ordered In0.4Ga0.6As0.4Sb0.6 [Imm2] by vdW-DF-cx (remark: doubtful: it includes the strain energy of another functional's geometry) → ΔEf -0.14 eV atom⁻¹
Ti6CuTe2 [P-62m] by vdW-DF2 (remark: doubtful: it includes the strain energy of another functional's geometry) → ΔEf -0.13 eV atom⁻¹
BeAg2SiTe4 [I-4] by SevenNet-l3i5 (machine-learned potential) → ΔEf -0.17 eV atom⁻¹
RbKCdO2 [I4mm] by PBEsol → ΔEf -1.12 eV atom⁻¹
LaPd3RhHg [R3m] by HSE06 (remark: doubtful: it includes the strain energy of another functional's geometry) → ΔEf -0.68 eV atom⁻¹
AuO [P21/c] by r2SCAN → ΔEf -0.11 eV atom⁻¹
MgCdSSe [Cm] by r2SCAN → ΔEf -1.16 eV atom⁻¹
Mn2Ga2Si [P-3m1] by r2SCAN → ΔEf -0.15 eV atom⁻¹
ordered Hf2Al0.75Ga0.25N [R-3m] by SCAN+rVV10 (remark: doubtful: it includes the strain energy of another functional's geometry) → ΔEf -1.19 eV atom⁻¹
ordered Cs0.25K0.75ScTe2 [Imm2] by BLYP (remark: doubtful: it includes the strain energy of another functional's geometry) → ΔEf -1.38 eV atom⁻¹
Ti2RuNiGe2 [Pmn21] by r2SCAN → ΔEf -0.65 eV atom⁻¹
NaIO3 [Pnma] by PBEsol → ΔEf -1.01 eV atom⁻¹; vs experiment: formation enthalpy -481.8 kJ/mol (298.15 K, National Bureau of Standards evaluation of thermochemical measurements)
CaY2Ru [P4/mmm] by PET-MAD-S 1.6 (machine-learned potential) → ΔEf -0.21 eV atom⁻¹
RhCu5 [Cmmm] by r2SCAN → ΔEf 0.01 eV atom⁻¹
Ti2Pt6Cu3Ag [Cm] by r2SCAN → ΔEf -0.56 eV atom⁻¹
HfZr3Ti2S4Se8 [P1] by HSE06+D3(BJ) (remark: doubtful: it includes the strain energy of another functional's geometry) → ΔEf -1.54 eV atom⁻¹
V2Mo5 [C2/m] by PET-OMAD-S (machine-learned potential) → ΔEf -0.11 eV atom⁻¹
Ti6SnPb [F4132] by r2SCAN → ΔEf -0.24 eV atom⁻¹
Mg8Pt2Bi3 [Cmmm] by PBEsol → ΔEf -0.37 eV atom⁻¹
Ba4GaGe7 [P-6m2] by r2SCAN+D3(BJ) (remark: doubtful: it includes the strain energy of another functional's geometry) → ΔEf -0.56 eV atom⁻¹
CsNaMgO2 [C2/c] by MACE-MPA-0 (machine-learned potential) → ΔEf -1.83 eV atom⁻¹
MgB7 [Imma] by LDA+SOC → ΔEf -0.15 eV atom⁻¹
thiospinel FeRh2S4 by r2SCAN → ΔEf -0.48 eV atom⁻¹
Ti6Nb3FeCo2 [Cmmm] by r2SCAN (remark: doubtful) → ΔEf -0.15 eV atom⁻¹
TiAu4 [I4/m] by PBEsol → ΔEf -0.33 eV atom⁻¹
Nb3N [Pnma] by HSE06 (remark: doubtful: it includes the strain energy of another functional's geometry) → ΔEf -0.73 eV atom⁻¹
Na4Cd4P2BiSb [Pm] by PBEsol → ΔEf -0.22 eV atom⁻¹
Cs2InCrI2Cl4 [I4/mmm] by HSE06 → ΔEf -1.46 eV atom⁻¹
ordered CsK0.5Rb0.5HgTe [P4222] by r2SCAN+D3(BJ) (remark: doubtful: it includes the strain energy of another functional's geometry) → ΔEf -0.91 eV atom⁻¹
Ag3O [P-31m] by HSE06 → ΔEf 0.01 eV atom⁻¹
Sc4CS3 [I4/mmm] by PET-OMat-S (machine-learned potential) → ΔEf -1.58 eV atom⁻¹
W4Mo2C3 [Cm] by LDA (remark: doubtful: it includes the strain energy of another functional's geometry) → ΔEf -0.13 eV atom⁻¹